Simulation summary

Compound & Space group & System & Method & net magnetic moment μ [μB/atom] & measured \\
\hline
VSnSe4 & P2/m & -4.5% uniaxial strain along [010], other dimensions held & PBE+rVV10L & 0.00 & - \\
Mn-Sn compound MnSn2 & I4/mcm & - & WC & 0.69 & - \\
MgNiF4 & Cmmm & - & HSE06 & 0.33 & - \\
L10 NiFe & P4/mmm & +3% uniaxial strain along [001], other dimensions held & LDA & 1.47 & unstrained NiFe (alloy, Fm-3m): saturation moment per atom 1.64 μB (magnetic induction) \\